ZrVF6 (Fm-3m): theory against experiment

Volume
- lab: 16.74 Å³/atom (diffraction)
- calculated, r²SCAN+U: 16.99 Å³/atom
- calculated, PBE+U: 17.66 Å³/atom
- calculated, r²SCAN+rVV10: 16.72 Å³/atom
- calculated, DFT (LDA): 15.85 Å³/atom
- calculated, PET-OMat-S (machine-learned potential): 17.71 Å³/atom
- calculated, SevenNet-0 (machine-learned potential): 17.81 Å³/atom
- calculated, the learned potential PET-OMATPES, at its own relaxed structure and not DFT's: 16.83 Å³/atom
- calculated, DFT-HSE06: 17 Å³/atom
- calculated, DFT-PBEsol: 16.5 Å³/atom
- calculated, DFT-r2SCAN: 16.85 Å³/atom
- calculated, DFT-PBE: 17.14 Å³/atom

Lattice constant a
- lab: 8.121 Å (diffraction)
- calculated, DFT-PBE: 8.192 Å
- calculated, DFT-r2SCAN: 8.147 Å